DFT results

When tetragonal Al2CuNi (space group P4/mmm) is calculated with DFT-PBE, the unit-cell edge length a is 2.928 Å, the c is 5.919 Å, the volumetric mass density is 5.768 g/cm³, the average distance from each atom to its closest neighbor is 2.526 Å and the minimum interatomic distance is 2.506 Å.
When cubic Nb3Sn (space group Pm-3m) is calculated with DFT-PBEsol (remark: doubtful: the k-mesh, or the interpolation on it, may be too coarse), the DOS within ~0.2 eV of E_F is 0.996 states/eV per atom.
We ran DFT-r2SCAN on the (100) surface of In4GaAs2Bi3 (space group I-4m2) (6.9 Å film) (remark: doubtful) and found that its DOS within ~0.2 eV of E_F is 0.115 states/eV per atom.
When Zn substituting for Al (next to 3 As and 1 P) in rhombohedral Al2AsP (space group R3m) (1 in every 16 substituted) is calculated with HSEsol, the computed largest energy gap near the Fermi level is 1.594 eV and the computed energy gap between occupied and unoccupied states is 0.000 eV.
When zinc-blende GaAs (space group F-43m) is calculated with MACE-MPA-0 (machine-learned potential), the mean atomic volume is 23.6 Å^3/atom. Measurements on GaAs (F-43m) find a volume of 22.59 Å³/atom (diffraction).
When monoclinic MoSi4W (space group C2/m) is calculated with DFT-PBE, the unit-cell edge length a is 8.504 Å, the b lattice parameter is 3.224 Å, the c is 12.47 Å, the volumetric mass density is 7.964 g/cm³, the average distance from each atom to its closest neighbor is 2.606 Å and the lattice angle β of the conventional cell is 106.9 °.
When orthorhombic PtSi2Zr (space group Pmc21) is calculated with DFT-r2SCAN, the DOS within ~0.2 eV of E_F is 0.464 states/eV per atom.
We ran r2SCAN+D3(BJ)-ATM on neutral interstitial O in tetragonal CdO (space group P42/mnm) (in the oxygen-rich limit, using a cell of 32 atoms) and found that its formation enthalpy is 0.89 eV.
We ran rVV10 on a neutral vacancy on the O sublattice in orthorhombic HgO (in the mercury-rich limit, using a cell of 32 atoms) and found that its formation enthalpy is 0.50 eV.
We ran DFT-r2SCAN on the (100) surface of Si4C (space group I-4m2) (7.0 Å film) (remark: doubtful: it includes the strain energy of another functional's geometry) and found that its surface energy per unit area is 1.36 J/m^2.
We ran r2SCAN+rVV10 on graphite (C) (space group P63/mmc) and found that its lowest zone-center optical phonon frequency (negative if imaginary) is 48.26 cm-1.
When As substituting for Ge (site 3 of 4) in monoclinic Ge2Si5 (space group Cm) (x_As = 25%) is calculated with DFT-PBEsol, the unit-cell edge length a is 12.91 Å, the b lattice parameter is 3.919 Å, the c is 11.54 Å, the average nearest-neighbor distance at the 4-coordinate dopant site is 2.422 Å and the lattice volume change on a per-atom basis is -0.436 %.
When N substituting for O (next to 2 Ta) in monoclinic NbO5Ta (space group Pm) (1 in every 20 substituted) is calculated with HSEsol, the computed largest energy gap near the Fermi level is 2.163 eV, the computed energy gap between occupied and unoccupied states is 2.163 eV, the net spin magnetization integrated over the cell is 1 Bohr magnetons and the largest local spin magnetic moment μ_spin is 0.635 Bohr magnetons.
We ran DFT (LDA) on tetragonal Hg2SSe (space group P-4m2) and found that its alloy formation enthalpy from the F-43m parent compounds HgS and HgSe is 4.365 meV per atom.
We ran DFT-PBEsol on the (010) surface of ScInN2 (space group C2/m) (6.5 Å film) and found that its ionization potential (IP) is 4.20 eV.
We ran LDA+SOC on a freestanding sheet of Pt3S3SeTe2 (remark: doubtful: it includes the strain energy of another functional's geometry) and found that its formation enthalpy is -0.28 eV atom⁻¹.
When orthorhombic Ge4NbTi (space group F222) is calculated with rev-vdW-DF2, the DOS within ~0.4 eV of E_F is 0.372 states/eV per atom.
We ran DFT-PBE on a (0001) slab of tistarite (O3Ti2) (4.7-Å-thick slab) and found that its surface energy per unit area is 1.04 J/m^2.
When TiSiO4 (space group Pnc2) is calculated with DFT-PBE, the computed largest energy gap near the Fermi level is 2.232 eV and the computed energy gap between occupied and unoccupied states is 2.232 eV.
When Zr4Nb2SiCN4 (space group Cm) is calculated with DFT (LDA), the DOS within ~0.4 eV of E_F is 0.458 states/eV per atom.
When a neutral vacancy on the Hf sublattice (site 2 of 3) in trigonal Al2C2Hf3W (space group P3m1) (32-atom supercell, referenced to the pure elements) is calculated with DFT-PBEsol, the formation enthalpy is 5.95 eV.
When a (010) slab of monoclinic AlGaInN3 (space group Cm) (14.7-Å-thick slab) is calculated with HSE06@PBE, the electron affinity χ is 3.69 eV.
We ran DFT (LDA) on cubic Co7Fe9 (space group Pm-3m) and found that its DOS within ~0.4 eV of E_F is 0.902 states/eV per atom, its spin polarization near E_F is -37.68 % and its largest local spin magnetic moment μ_spin is 2.629 Bohr magnetons.
When a (010) slab of O2Ti-II (space group Pbcn) (5.4-Å-thick slab) is calculated with DFT (LDA), the electron affinity χ is 4.97 eV. Experimentally, O2Ti (phase not stated) has an electron affinity of 4.1 eV (from conduction band minimum versus vacuum).